First-principles data

When CdPSb in I212121 is calculated with HSE06, the calculated VBM–CBM gap is 0.48 eV.

We ran PET-MAD-S 1.6 (machine-learned potential) on Bi2KNaSn2 in P4mm (remark: without LO-TO splitting) and found that its highest phonon wavenumber at q = 0 (without LO–TO splitting) is 130 cm⁻¹.

We ran r2SCAN on AgAsCl6Rb in C2 (constrained to the KAgAsCl6 lattice) (remark: doubtful: the average over energy may be far from the value at the Fermi level itself, and can even change the other way) and found that its average DOS within approximately ±0.2 eV of the Fermi level is 0.555 states/eV per atom.

We ran HSEsol on RuB2-type B2Os ((001) in-plane biaxial strain of +2%) and found that its cell volume per atom is 9.2 Å³ per atom. Measurements on unstrained B2Os (Pmmn) find a volume of 9.18 Å³/atom (diffraction).

We ran PET-OMAD-S (machine-learned potential) on GaAl2N3 in Cmc21 and found that its E_f is -1.20 eV/atom.

We ran QSGW on ferroelectric LiNbO3 ([0001] axis strained uniaxially by -1.2%) and found that its calculated VBM–CBM gap is 6.23 eV. Measurements on LiNbO3 (R3c) find an optical gap of 3.9 eV (single crystal, 298 K, approximate, absorption edge near 320 nm, undoped, unreduced).

When HfN3Zr2 in Immm (constrained to the Zr2NbN3 lattice) is calculated with r2SCAN, the EPC constant λ is 0.795 and the mean free path of electrons at 300 K is 5.148 nm.

We ran PBEsol on As4BeGe2Mg in I-4 (constrained to the MgBeSi2As4 lattice) and found that its calculated Eg (direct) is 0.872 eV.

We ran PBEsol+SOC on MgTe4V2 in C2/m and found that its magnetic moment is 0.58 Bohr magnetons per atom.

When ordered CaSe0.8Te0.2 in Immm is calculated with PBEsol, the cell volume per atom is 26.4 Å³ per atom.

We ran PET-OMAD-S (machine-learned potential) on N4Ti2VZr in R3m (remark: without LO-TO splitting) and found that its highest phonon wavenumber at q = 0 (without LO–TO splitting) is 611 cm⁻¹.

When CrNb2CN2 in Immm is calculated with HSE06, the cell volume per atom is 10.2 Å³ per atom.

When ordered Ba0.5Sr0.5F in R-3m ((0001) in-plane biaxial strain of +1.5%) is calculated with PBEsol, the minimum optical phonon frequency ω_min at the Γ point (imaginary modes negative) is 71.90 cm⁻¹.

We ran HSE12s on 2H-BaNiO3 ((10-10) in-plane biaxial strain of -1.5%) and found that its calculated VBM–CBM gap is 3.48 eV.

We ran SOGGA11 on CdPdNiIn in F-43m and found that its E_f is -0.25 eV/atom.

We ran r2SCANh on ordered Sc0.5In0.5N in R3m ([0001] axis strained uniaxially by +0.75%) and found that its calculated VBM–CBM gap is 2.19 eV.

When SrMgO2 in P4/nmm (on the lattice of BaMgO2) is calculated with r2SCAN, the calculated Eg (direct) is 3.528 eV.

When C4CrNb3 in Pm-3m ((001) in-plane biaxial strain of +2%) is calculated with HISS (remark: without LO-TO splitting), the highest phonon wavenumber at q = 0 (without LO–TO splitting) is 656 cm⁻¹.

When S4SeTeY4 in C2/m is calculated with LDA (remark: doubtful: it includes the strain energy of another functional's geometry), the Y2S2Se–Y2S2Te mixing energy (Immm endmembers as reference) is 11.18 meV per atom.

When At4Ba4Cl3F in I-42m is calculated with r2SCAN+rVV10+SOC, the directionally averaged hole effective mass (harmonic mean) is 0.634 m_0.

When HgPbSe2 in R3m is calculated with rVV10, the E_f is -0.15 eV/atom.

When AgGaSe2 in P-4m2 is calculated with r2SCAN, the energy relative to the I-42d phase is 35.36 meV per atom.

When Al3AsGa2P4 in Imm2 is calculated with RS-DDH, the calculated Eg (direct) is 2.260 eV.

When RhNiIn2 in Fm-3m is calculated with r2SCAN, the mass per unit volume is 10.21 g/cc, the mean NN distance is 2.744 angstrom, the a-axis lattice constant is 6.337 angstrom and the average distance from the In site to its 8 nearest neighbors is 2.744 angstrom.